DFT results

Formula & Space group & System & Functional & Remark & Electron effective mass [electron masses] & experiment \\
\hline
HfSiO4 & C2 & on the lattice of TiSiO4 & PBE+U & - & 0.66 & - \\
wolframite-type WMgO$_4$ & - & +0.8% biaxial strain in the (100) plane & DFT-r2SCAN & - & 2.28 & - \\
ordered Hf$_{0.25}$Ti$_{0.25}$Zr$_{0.5}$S$_2$ & C222, no. 21 & +1.5% biaxial strain in the (100) plane & GFN1-xTB (tight binding) & doubtful & 4.71 & - \\
alpha-CdSO4 & Pmn21 & +3% biaxial strain in the (100) plane & DFT-PBE & - & 0.44 & - \\
Al$_2$YLaO$_6$ & R32, no. 155 & +3.6% uniaxial strain along [11-20] & vdW-DF-cx & doubtful: the cells may differ in a second way, such as a distortion that only some of them made, so their differences needn't come from the stated change & 1.19 & - \\
YLaO$_3$ & P3m1, no. 156 & at 10 GPa & PW91 & - & 1.04 & - \\
Hf$_2$ScKO$_6$ & Amm2, no. 38 & - & r²SCAN+D3(BJ) & doubtful & 2.24 & - \\
Hf$_2$CaPbO$_6$ & P4/mmm, no. 123 & at 6 GPa & DFT-PBE & - & 0.62 & - \\
ordered Rb$_{0.5}$Li$_{0.5}$TaO$_3$ & Pmm2, no. 25 & +2% uniaxial strain along [100], other dimensions held & optB88-vdW & - & 0.51 & - \\
rutile ZnF$_2$ & - & -1.5% uniaxial strain along [001] & PBE+D3 & - & 0.43 & - \\
ordered Sc$_{0.25}$In$_{0.75}$N & Pm, no. 6 & - & DFT (LDA) & - & 0.14 & - \\
ordered Cd$_{0.25}$Zn$_{0.75}$Te & P3m1, no. 156 & - & DFT (LDA) & - & 0.07 & - \\
Ti$_2$CuScO$_6$ & I-42m, no. 121 & - & optB88-vdW & doubtful & 1.60 & - \\
CdSn2ZnO4 & Imm2 & at 6 GPa & r²SCAN+rVV10 & - & 0.66 & - \\
PtSn$_2$S$_4$Se$_2$ & P-3m1, no. 164 & - & r²SCAN+rVV10 & - & 0.35 & - \\
Ga$_2$InScO$_6$ & R3, no. 146 & - & PW91 & - & 0.30 & - \\
Al$_5$InP$_6$ & Cm, no. 8 & -3% uniaxial strain along [010] & DFT-PBE & doubtful & 0.35 & - \\
ZrSi$_3$O$_8$ & P-4m2, no. 115 & - & DFT-PBEsol & doubtful & 1.44 & - \\
cubic perovskite TiSrO$_3$ & - & -1% uniaxial strain along [001] & DFT-PBE & - & 0.58 & TiSrO3 (Pm-3m): electron mass 1.8 mₑ (roughly, a density-of-states mass, at light doping, below 9 K, from the electronic specific heat, on Nb-doped single crystals) \\
PtLi$_2$H$_4$ & I4/mmm, no. 139 & - & DFT-PBE & - & 0.35 & - \\
wurtzite BP & P63mc & +1% biaxial strain in the (0001) plane, other dimensions held & DFT-PBE & doubtful & 0.32 & unstrained BP (zincblende, F-43m): electron mass 0.67 m_e (300 K) \\
Sc$_2$MgN$_2$F$_2$ & F-43m, no. 216 & - & DFT-r2SCAN & - & 0.52 & - \\
Zr$_3$Si$_3$N$_8$ & R3, no. 146 & - & DFT (LDA) & - & 0.97 & - \\
ordered WS$_{0.25}$Se$_{1.75}$ & Pm, no. 6 & +1.2% shear strain between [010] and [001] & PBE+D3(BJ) & doubtful & 0.45 & - \\